Simulation summary

| compound | space group | case | theory | remark | calculated VBM–CBM gap [eV] | lab value |
|---|---|---|---|---|---|---|
| CuAu-ordered Ga0.5Al0.5N | P-4m2, no. 115 | - | HSE06@PBE | - | 4.17 | - |
| AlCsO4Si | Pna2_1, no. 33 | strained +1.2% in shear between [010] and [001] | HSE06 | - | 6.44 | - |
| ordered CdS0.5Se0.5 | R3m, no. 160 | (0001) plane strained biaxially by +1.5% | vdW-DF | - | 0.56 | - |
| NaCuO (sodium copper oxide) | P4/mmm, no. 123 | - | PBEsol | - | 0.41 | - |
| Br2CsGeI | Amm2, no. 38 | - | PBEsol | - | 0.45 | - |
| In2AsSb | P3m1 | at 1.5 GPa | optB88-vdW | - | 0.00 | InAs0.50Sb0.50 (alloy, zinc blende, F-43m): band gap = 0.11 eV (film, 5 K, magneto-infrared transmission) |
| B2Ga3InSb6 | P3m1, no. 156 | - | PBE | - | 0.00 | - |
| MgCd5S6 (magnesium cadmium sulfide) | P31m, no. 157 | - | HSE06 | - | 2.36 | - |
| ordered MoS0.5Se1.5 | P3m1, no. 156 | - | GFN1-xTB (tight binding) | doubtful: it relaxed to a cell whose proportions differ from the given one's by over 8% | 0.80 | - |
| MoReSe4 (molybdenum rhenium selenide) | P-6m2, no. 187 | cell parameters taken from MoReS4 | r2SCAN | - | 0.00 | - |
| TiAl (titanium aluminide) | R-3m, no. 166 | - | PBE | - | 0.00 | TiAl (phase not stated): band gap = 0 eV (metallic, no gap) |
| intermetallic LiSc2Ga2 | P4/mbm, no. 127 | (100) plane strained biaxially by +2.4% | r2SCAN+rVV10 | - | 0.00 | - |